Calculated properties

formula	space group	system	functional	remark	largest spin moment on one atom [μB]	observed
SrLaNiO₄ (100) surface	I4mm, tetragonal	d_slab = 9.5 Å	HSE12	-	1.414	-
cotunnite-type MnF2	Pnma	(001) surface, 6.9 Å film	GGA-PBEsol	not the ground state	4.309	-
3R-silver indium oxide	-	substitutional antimony on the silver site, 1 in every 7 substituted	MS0	doubtful: differences from other cells or methods may come from unequal k-meshes, smearings or other settings	0.423	-
Cs₆OTe₂	P3̄, trigonal	substitutional antimony on the tellurium site, 1 in every 6 substituted	GGA-PBEsol	-	0.257	-
manganese dibromide (MnBr₂)	P6₃mc, hexagonal	-	LDA	-	4.379	MnBr2 (trigonal, P-3m1): ordered moment 5 μB (for Mn, 1.35 K)
Rb3CrH6	Fm-3m	-	r²SCAN	-	2.339	-
Ti2V2GaS8	Imm2	-	HSE	-	2.006	-
Sr₃MnN₃	Cmcm, orthorhombic	-	TASK	-	2.148	-
CaCrF₅	C2/c, monoclinic	-	MS0	-	2.819	-
NaFeGe₂O₆ (001) surface	C2/c, monoclinic	d_slab = 5.3 Å	WC	not the ground state	3.957	-
tetragonal gadolinium molybdate	-	-	MS1	-	6.817	-
MgPb4Se5	C2/m	Ga substituting for Pb (site 1 of 2), 1 in 12	TASK	-	0.360	-
PuO	R3̄m, rhombohedral	-	GGA-PBEsol	-	4.220	-
CrSnO₄ (100) surface	I4̄m2, tetragonal	d_slab = 7.6 Å	r²SCAN+rVV10	-	1.789	-
CdZnSiO₄	Cm, monoclinic	neutral cadmium vacancy (6-fold site), periodic cell with 28 atoms	BLYP+D3	-	0.262	-
indium orthophosphate (InPO₄)	I4̄, tetragonal	neutral phosphorus vacancy, periodic cell with 30 atoms	r²SCAN	-	0.423	-
Na₂SrCoO₄ (100) surface	I4̄, tetragonal	d_slab = 8.5 Å	HSE	-	2.248	-
Ba₂MnS₃	Pnma, orthorhombic	-	WC	not the ground state	4.444	ordered moment 3.38 μB (orthorhombic Pnma, single crystal, for Mn, 4 K, single-crystal neutron diffraction)
In₁₅FeP₁₆	I4̄3m, cubic	-	GGA-PBEsol	doubtful: the moment doesn't fit the electron count, so bands are partly filled on this k-mesh	2.811	-
RhCo₃Al₄	P4/mmm, tetragonal	neutral aluminum on the rhodium site, periodic cell with 32 atoms	GGA-PBEsol	-	0.224	-
plutonium(III) bromide (PuBr₃)	Cmcm, orthorhombic	atomically thin sheet, 2-layer stack	rVV10	-	4.811	-
RhNi₃Pd₂	P4/mmm, tetragonal	-	GGA-PBEsol	-	0.746	-
Cs₂RuF₂Br₄	I4/mmm, tetragonal	-	mBEEF	-	1.646	-
NiBiF5	C2/c	-	GGA-PBEsol	not the ground state	1.668	-
K3NiO2	P42/mnm	(100) surface, 12.0 Å film	rev-vdW-DF2+U	-	0.959	-
haradaite (SrVSi₂O₇)	-	-	r²SCAN+rVV10	-	0.781	-
MgMnCo₃O₈	C2, monoclinic	-	GGA-PBEsol	-	2.661	-
BaPdNiO4	Imma	-	WC	-	1.464	-
Lu2SiO5	P21/c	Hf substituting for Lu (site 2 of 2), 1 in 8	GGA-PBEsol	doubtful: differences from other cells or methods may come from unequal k-meshes, smearings or other settings	0.237	-
La₃AgSnSe₇	P6₃, hexagonal	substitutional iodine on the selenium site (site 2 of 3), 1 in every 14 substituted	MGGAC	-	0.204	-
BaIr	R3̄m, rhombohedral	neutral iridium vacancy, periodic cell with 28 atoms	GGA-PBEsol	-	0.000	-
CoAs₂O₆ (112̄0) surface	P3̄1m, trigonal	d_slab = 9.6 Å	LDA	not the ground state	2.575	-